DFT results

r2SCAN run on (20-23) hexagonal Mg2TiO3 surface in P-6m2 (remark: may be polar) finished: surface energy = 1.76 J m⁻²
HSE06 run on orthorhombic LuSeI in Pmmn finished: calculated direct band gap = 3.20 eV, theoretical density = 5.49 g/cm^3, energy above the lowest-energy combination of other phases = -15 meV atom⁻¹
r2SCAN run on (131) orthorhombic KEr2CuS4 surface in Cmcm finished: surface energy = 0.64 J m⁻²
RPBE run on (10-11) rhombohedral Ba2Pt3Ag8Cd6 surface in R-3m finished: RPBE adsorption energy of O = 0.26 eV, ΔE_CO* (RPBE) = -1.53 eV, ΔE(*O) − ΔE(*CO) (GGA-RPBE) = 1.79 eV
r2SCAN+rVV10 run on monoclinic Bi2ZnO4 in P2_1/c finished: average volume per atom = 15.0 Å³/atom
r2SCAN run on monoclinic Ca2Pd2Ga in C2/c, interstitial hydrogen finished: binding energy of a single interstitial H atom = 0.17 eV, volume change on inserting one H atom = 6.5 Å³, difference in total cell magnetic moment (with minus without one interstitial H atom) = 0.00 μB
r2SCAN+U+rVV10 run on tetragonal Ba4Ti2O7(O2) in P4/mmm finished: theoretical density = 5.83 g/cm^3, energy above the lowest-energy combination of other phases = 31 meV atom⁻¹
r2SCAN+rVV10 run on hcp In in P6_3/mmc finished: theoretical density = 7.39 g/cm^3, energy above the lowest-energy combination of other phases = 14 meV atom⁻¹, crystal binding energy relative to isolated atoms = 2.63 eV/atom, DOS at the Fermi level = 0.44 per eV per atom [lab value: In (face-centred tetragonal, I4/mmm): density = 7.31 g/cm³ (293 K); In (tetragonal, I4/mmm): cohesive energy = 2.52 eV per atom]
HSE06 run on Cd3WN4 in I-42m finished: calculated direct band gap = 2.87 eV, calculated E_g (with SOC) = 2.03 eV
r2SCAN run on brucite Mg(OH)2 finished: bulk modulus K = 54 GPa [lab value: bulk modulus = 39.6 GPa (brucite (CdI2-type, trigonal), 300 K, synchrotron powder X-ray diffraction under pressure)]
r2SCAN+U run on FeAl10Mo9O30 in P1 finished: theoretical density = 4.66 g/cm^3
r2SCAN run on (10-2) monoclinic La3BiO3 surface in C2/m finished: surface energy = 0.73 J m⁻²
r2SCAN run on hexagonal LuGaO3 in P6_3cm, neutral oxygen vacancy finished: ΔM_tot per vacancy = 0.00 μB
r2SCAN run on cubic ScVFe2 in Fm-3m finished: ΔH_f = 0.05 eV/atom
r2SCAN+rVV10 run on LaTeF in P4/nmm finished: bulk modulus K = 75 GPa
r2SCAN+U+rVV10 run on orthorhombic TiVO4(OH) in Pnma, (001) surface finished: surface energy = 0.68 J m⁻²
HSE06 run on Hf2O2SeS in P4mm finished: calculated band-gap energy = 1.80 eV
a learned potential (on structures that it relaxed and DFT didn't) run on orthorhombic Li2FeO2 in Immm, ion: Li, by: vacancy, directions: 1 finished: ML-potential V_Li hopping barrier E_mig for the easiest percolating pathway = 0.37 eV
r2SCAN run on cubic Mg3VRh4 in Im-3m finished: theoretical density = 7.84 g/cm^3, crystal binding energy relative to isolated atoms = 4.46 eV/atom, DOS at the Fermi level = 0.298 per eV per atom
r2SCAN+rVV10 run on rhombohedral Cu4Al20TeS31 in R3m finished: ΔH_f = -1.17 eV/atom
r2SCAN run on cubic Ti6Sn2B in Fm-3m finished: magnetic moment per atom = 0.00 μB/atom
r2SCAN+rVV10 run on orthorhombic ReI3 in Pmmn (remark: the magnetic order is undecided) finished: maximum on-site magnetic moment = 0.73 μB, net magnetization = 0.09 T, FM stabilisation energy against the most favourable competing order = 1 meV per magnetic atom
r2SCAN run on Mn4Rh3Pd2Hg3 in Pmmm finished: average volume per atom = 16.5 Å³/atom
r2SCAN+U run on monoclinic GdBi22Cu8ScO48 in C2 finished: ΔH_f = -1.30 eV/atom